When InGa₃Al₂P₆ (R3) is calculated with HSE, the calculated widest gap near the Fermi level is 2.250 eV and the calculated gap between filled and empty levels is 2.250 eV.
When the (110) face of rock-salt SrO (Fm3̄m) (5.4 Å slab) is calculated with HSE06@PBE, the calculated band gap is 2.47 eV. As measured, bulk SrO (Fm-3m) has a band gap of 5.8 eV.
We ran EAM (force field) on the (10-10) surface of Fe2Ni (P-3m1) (14.0 Å film) and found that its surface energy is 1.77 J/m2.
We ran HSE06@PBE on a sheet of GaSe (C2/m) (1 layer) and found that its calculated band gap is 2.39 eV. Measurements on GaSe (two tetralayers, P-6m2) find a band gap of 3.0 eV (few layers, film, 2 layers, 77 K, STS).
We ran vdW-DF-C09 on a two-dimensional crystal of BP (P6₃/mmc) (2 ML) and found that its ionization energy is 5.36 eV.
We ran r²SCAN on the (112̄0) face of SrAlSi (P6̄m2) (10.6 Å slab) and found that its surface energy is 0.98 J/m2.
We ran MACE-MPA-0 (machine-learned potential) on B incorporated on the N sublattice (B_N) in Hf₄C₃N (P4/mmm) (biaxial ε∥ = +1.6% on (001), doping level 1/4) and found that its substitution energy is 3.42 eV.
We ran r²SCAN on a neutral vacancy on the Ag sublattice (V_Ag) in α′-Ag₃In (Pm3̄m) (cell size N_atoms = 32) (remark: doubtful) and found that its density of states within about 0.4 eV of the Fermi level is 0.325 states/eV per atom.
We ran GGA-PBE on the (11-20) surface of rhombohedral Bi (R-3m) (11.5 Å film) and found that its surface energy is 0.36 J/m2. Experimentally, Bi (phase not stated) has a mean surface energy of 0.501 J/m² (509 to 518 K).
We ran LDA on a two-dimensional crystal of WSSe (C2/m) (1L) and found that its electron affinity is 3.94 eV.
When Hf2Si (I4/mcm) is calculated with r²SCAN, the density of states within about 0.2 eV of the Fermi level is 0.347 states/eV per atom.
We ran revPBE on the (001) face of TiVSi₄ (P2/c) (4.1 Å slab) and found that its work function is 3.58 eV.
We ran GGA-PBEsol on the (0001) surface of CoCu2 (P-3m1) (19.0 Å film) (remark: doubtful: it includes the strain energy of another functional's geometry) and found that its surface energy is 1.74 J/m2.
We ran GGA-PBEsol on the (010) face of CaC₂-II (C2/c) (6.1 Å slab) and found that its mean distance to the nearest neighbour is 1.660 Å, its distance between the film's outermost nuclei is 4.758 Å and its shortest distance between two atoms is 1.259 Å.
We ran MACE-MPA-0 (machine-learned potential) on Sc3Al2InN6 (C2/m) and found that its shear modulus (Hill average) is 127.2 GPa, its Young's modulus (Hill average) is 317.4 GPa, its highest zone-centre vibration of the computed cell is 632.8 cm⁻¹, its energy of mixing from ScInN2 and ScAlN2 in the C2/m structure is 26.62 meV/atom, its Poisson's ratio (Hill average) is 0.248 and its longitudinal speed of sound in a polycrystal is 8.712 km/s.
We ran r²SCAN on the (010) face of ZrTa₂C₃ (Immm) (4.6 Å slab) and found that its work function is 3.01 eV.